{"compound": "AgAlSiTe2Se2", "space_group": "C2", "method": "r2SCAN", "mean atomic volume [A^3/atom]": 28.1}
{"compound": "TiNbGe2As2", "space_group": "P4mm", "method": "TPSS", "mean atomic volume [A^3/atom]": 16.6}
{"compound": "lead mercury telluride PbHg4Te5", "space_group": "Imm2", "method": "PBEsol", "mean atomic volume [A^3/atom]": 36.7}
{"compound": "barium aluminum nickel germanide Ba2AlNi3Ge4", "space_group": "C222", "method": "r2SCAN", "mean atomic volume [A^3/atom]": 20.8}
{"compound": "tungsten dinitride", "space_group": "P-6m2", "experiment": "WN2 (R-3m): volume = 13.18 Å³/atom (diffraction)", "method": "PET-OMat-S+D3(BJ) (machine-learned potential)", "mean atomic volume [A^3/atom]": 9.6}
{"compound": "indium tantalum telluride InTaTe4", "space_group": "P2/c", "method": "AM05", "mean atomic volume [A^3/atom]": 30.3}
{"compound": "AgInTe2", "space_group": "I-42d", "experiment": "volume = 33.02 Å³/atom (diffraction)", "method": "PET-OMat-S (machine-learned potential)", "mean atomic volume [A^3/atom]": 35.1}
{"compound": "Ta2TiRh9", "space_group": "P-3m1", "method": "BEEF-vdW", "mean atomic volume [A^3/atom]": 14.8}
{"compound": "MgHg6Se6Te", "space_group": "R3m", "method": "PET-OMat-S+D3(BJ) (machine-learned potential)", "mean atomic volume [A^3/atom]": 29.9}
{"compound": "H2CdO2", "space_group": "Cm", "experiment": "volume = 9.85 Å³/atom (diffraction)", "method": "SevenNet-l3i5 (machine-learned potential)", "mean atomic volume [A^3/atom]": 10.5}
{"compound": "lanthanum molybdenum nitride LaMoN3", "space_group": "Ama2", "method": "PET-MAD-S 1.6 (machine-learned potential)", "mean atomic volume [A^3/atom]": 16.2}
{"compound": "strontium indium oxide Sr3In4O9", "space_group": "R32", "method": "PBEsol", "mean atomic volume [A^3/atom]": 14.6}